DFT results

crystal, symmetry, system, functional, remark, result, observed
Al5 Bi1 Sb4, I-4m2, "bismuth-site selenium, substituted fraction x = 1/5", r2SCAN, doubtful: it includes the strain energy of another functional's geometry, substitution energy -0.35 eV, -
rutile GeO₂, -, "(0 0 1) surface, 4.3 Å thick film", PBE, -, ionization potential 6.65 eV, -
ordered Ga₀.₂Al₀.₈As, Imm2, "(1 0 0) surface, 8.0 Å thick film", HSE06@PBE, -, ionization potential 5.69 eV, -
C1 Hf1 N1 Ti1, P4/mmm, "(1 1 0) surface, 6.8 Å thick film", LDA, -, density of states within about 0.2 eV of the Fermi level 0.293 states/eV per atom, -
ordered MgS₀.₅Se₀.₅, P3m1, -, HSE06@PBE, -, calculated smallest direct gap 3.575 eV, -
Pd3 Pt5, I4/mmm, -, PBE, -, calculated band gap 0.00 eV, -
Ge5 Si1, P3m1, "(11-20) surface, 8.1 Å film with H-terminated surfaces", r2SCAN+rVV10, -, ionization potential 4.68 eV, -
B1 ZnO, -, -, BLYP+D3, -, volume 10.1 Å³/atom, "ZnO (P63mc): volume 11.90 Å³/atom (293 K, diffraction)"